First-principles data

Calculations on Rb₂HfCl₂Br₄ (space group C2/m) with r2SCAN yield a density of 4.141 g cm⁻³, a mean NN distance of 2.741 Å, a lattice constant a of 12.78 Å, a b of 7.554 Å, a c-axis length of 7.660 Å and a β (conventional cell) of 126.7 degrees. Calculations on InGa₂AlAs₄ (space group P-42m) with HSE06 yield a density of 4.975 g cm⁻³, a mean NN distance of 2.490 Å, a lattice constant a of 5.783 Å, a c-axis length of 5.798 Å and an average distance from the As site to its 4 nearest neighbors of 2.508 Å. Calculations on As₂STeSe (space group P2/m) with r²SCAN+rVV10 yield a density of 5.388 g cm⁻³, a mean NN distance of 2.641 Å, a lattice constant a of 6.585 Å, a b of 3.813 Å, a c-axis length of 9.728 Å and a β (conventional cell) of 101.4 degrees. Calculations on anhydrous magnesium chloride (space group P4₂/mnm) with HSE06 yield a density of 2.400 g cm⁻³, a mean NN distance of 2.483 Å, a lattice constant a of 5.962 Å, a c-axis length of 3.707 Å and an average distance from the Mg site to its 6 nearest neighbors of 2.510 Å. Experiment gives MgCl2 (R-3m) a density of 2.325 g/cm³ (298 K). Calculations on RuPd₃ (space group Pm-3m) with r2SCAN yield a density of 12.02 g cm⁻³, a mean NN distance of 2.738 Å, a lattice constant a of 3.872 Å and an average distance from the Pd site to its 12 nearest neighbors of 2.738 Å. With r2SCAN, we obtain for AuSn (space group P2₁/m) a density of 11.82 g cm⁻³, a lattice constant a of 4.332 Å, a b of 3.773 Å and a β (conventional cell) of 102.4 degrees. Measurements on AuSn (δ, NiAs type, P63/mmc) find a density of 11.74 g/cm³. Calculations on Ca₃ZnV₂O₈ (space group R-3m) with r2SCAN yield a density of 3.942 g cm⁻³, a mean NN distance of 1.940 Å, a lattice constant a of 6.309 Å, a c-axis length of 15.23 Å, a mean Ca–neighbor distance (6 nearest neighbors) of 2.306 Å and a mean Zn–neighbor distance (6 nearest neighbors) of 2.222 Å. With PBEsol, we obtain for Zn₃Al (space group Pm-3m) a density of 6.281 g cm⁻³, a mean NN distance of 2.753 Å, a lattice constant a of 3.893 Å and an average Zn-site bond length (first coordination sphere) of 2.813 Å. With r2SCAN, we obtain for NiPtCl₆ (space group R-3) a density of 4.703 g cm⁻³, a mean NN distance of 2.356 Å, a lattice constant a of 5.937 Å, a c-axis length of 16.19 Å and an average distance from the Cl site to its 2 nearest neighbors of 2.376 Å. With r2SCAN, we obtain for TiSi₅C₆ (space group P3m1) a density of 3.341 g cm⁻³, a mean NN distance of 1.897 Å, a lattice constant a of 3.117 Å, a c-axis length of 15.38 Å and an average distance from the Ti site to its 4 nearest neighbors of 1.996 Å. With r2SCAN, we obtain for Zr₃WO₈ (space group P1) a density of 7.087 g cm⁻³, a mean NN distance of 2.053 Å, a lattice constant a of 5.081 Å, a b of 5.162 Å, a c-axis length of 5.317 Å and a mean Zr–neighbor distance (7 nearest neighbors) of 2.160 Å. Calculations on nickel diselenide (space group P-3m1) with r²SCAN+D3(BJ) yield a density of 6.707 g cm⁻³, a mean NN distance of 2.381 Å, a lattice constant a of 3.542 Å, a c-axis length of 4.936 Å and an average distance from the Se site to its 3 nearest neighbors of 2.381 Å. Experimentally, NiSe2 (Pa-3) has a density of 6.7948 g/cm³ (300 K). Calculations on CsRbMg₂Sb₂ (space group P4mm) with r2SCAN yield a density of 3.960 g cm⁻³, a mean NN distance of 3.219 Å, a lattice constant a of 4.919 Å, a c-axis length of 8.847 Å and an average distance from the Sb site to its 4 nearest neighbors of 2.935 Å. With PBEsol, we obtain for silver(I) selenate (space group Fddd) a density of 5.858 g cm⁻³, a mean NN distance of 1.846 Å, a lattice constant a of 5.719 Å, a b of 11.35 Å, a c-axis length of 12.53 Å and an average distance from the Se site to its 4 nearest neighbors of 1.672 Å. Experiment gives it a = 6.053, b = 10.39, c = 13 Å (diffraction, on the paper's own axes). With r2SCAN, we obtain for dipalladium silicide (space group P4/nmm) a density of 9.137 g cm⁻³, a mean NN distance of 2.355 Å, a lattice constant a of 3.755 Å, a c-axis length of 6.212 Å and a shortest Pd–X distance (X any atom) of 2.308 Å. Measurements on Pd2Si (P-62m) find a density of 9.59 g/cm³. With r2SCAN, we obtain for La₆Al₂O (space group Fm-3m) (under uniaxial strain of +0.75% in the [110] direction) a density of 5.770 g cm⁻³, a mean NN distance of 2.745 Å, a distance from aluminum to the closest atom in its first coordination shell of 3.570 Å, a longest Al–neighbour distance in the first coordination sphere of 3.604 Å and a strain averaged over the two transverse directions of -0.181 %. With PBEsol, we obtain for LaEr2Al (space group P4/mmm) a density of 7.447 g cm⁻³, a mean NN distance of 3.195 Å, a lattice constant a of 3.524 Å, a c-axis length of 8.986 Å and an average distance from the Al site to its 12 nearest neighbors of 3.231 Å. Calculations on ScAgPtZn (space group F-43m) with r2SCAN yield a density of 10.38 g cm⁻³, a mean NN distance of 2.780 Å, a lattice constant a of 6.420 Å and an average distance from the Ag site to its 8 nearest neighbors of 2.780 Å. Calculations on Y₂OsAgC (space group P4/mmm) with r2SCAN yield a density of 8.380 g cm⁻³, a mean NN distance of 2.406 Å, a lattice constant a of 4.995 Å, a c-axis length of 3.874 Å and an average distance from the Os site to its 2 nearest neighbors of 1.937 Å. With r2SCAN, we obtain for NaLaAuAs (space group F-43m) a density of 7.476 g cm⁻³, a mean NN distance of 3.151 Å, a lattice constant a of 7.277 Å and an average distance from the As site to its 8 nearest neighbors of 3.151 Å. With HSE06, we obtain for Ca₂ScRuO₆ (space group Fm-3m) (remark: not the ground state) a density of 4.389 g cm⁻³, a mean NN distance of 2.094 Å, a lattice constant a of 7.871 Å and an average distance from the Ca site to its 12 nearest neighbors of 2.783 Å. Calculations on LiCaScF₆ (space group P-6) with r2SCAN yield a density of 3.562 g cm⁻³, a mean NN distance of 2.101 Å, a lattice constant a of 5.718 Å, a c-axis length of 3.390 Å and an average distance from the Li site to its 9 nearest neighbors of 2.435 Å. With r2SCAN, we obtain for BaIrRhC2 (space group I-4m2) a density of 9.402 g cm⁻³, a mean NN distance of 2.339 Å, a lattice constant a of 3.721 Å, a c-axis length of 11.64 Å and an average distance from the C site to its 4 nearest neighbors of 2.110 Å. With PBEsol, we obtain for RbNa₂YCl₆ (space group R3) a density of 2.515 g cm⁻³, a mean NN distance of 2.712 Å, a lattice constant a of 7.142 Å, a c-axis length of 19.42 Å and an average distance from the Rb site to its 6 nearest neighbors of 3.247 Å.